Calculations on cinnabar CdTe (P3121, trigonal) with PBEsol (remark: without LO-TO splitting) yield a highest phonon wavenumber at q = 0 (without LO–TO splitting) of 169 cm^-1. Experimentally, CdTe (F-43m) has a highest zone-centre phonon of 141 cm⁻¹ (Raman scattering).
Calculations on monoclinic BaSr3Mg2P4 (Cm, monoclinic) with PBEsol yield a formation energy per atom of -1.04 eV/atom.
With HSE06, we obtain for monoclinic TiAl (P21/m, monoclinic) (remark: doubtful) an average band velocity magnitude at E_F of 2.858 10⁵ m/s.
Calculations on rhombohedral Al2B4N5As (R3, rhombohedral) with r2SCAN yield an incompressibility of 209 GPa.
With PBEsol, we obtain for rhombohedral Ba3La4O9 (R-3, rhombohedral) (remark: doubtful) a directional harmonic mean hole mass ⟨1/m_h*⟩⁻¹ of 1.838 m₀.
With PBEsol, we obtain for hexagonal ZrAuIn (P63/mmc, hexagonal) an electrical resistivity at 300 K of 35.8 μΩ·cm.
With PBEsol, we obtain for ZrAgAl (P-6m2) an atomic volume of 18.2 A^3/atom.
With M06-SX, we obtain for trigonal NaAgPtH6 (P312, trigonal) an atomic volume of 11.5 A^3/atom.
With r2SCAN+SOC, we obtain for tetragonal TaCoGe (P4/nmm, tetragonal) (+0.75% [001] uniaxial strain) a calculated bandgap of 0.00 eV.
Calculations on tetragonal Au2ZnGeS4 (I-42m, tetragonal) with PET-MAD-S 1.6 (machine-learned potential) (remark: without LO-TO splitting) yield a highest phonon wavenumber at q = 0 (without LO–TO splitting) of 334 cm^-1.
Calculations on Ag2Ga2S3Se (R3m) with r2SCAN+rVV10 yield a calculated bandgap of 0.00 eV.
With PBEsol, we obtain for rhombohedral Cd3HgSb4As4 (R3m, rhombohedral) (+4.5% (0001) biaxial strain) (remark: doubtful) an E_strained − E_unstrained of 22.14 meV per atom.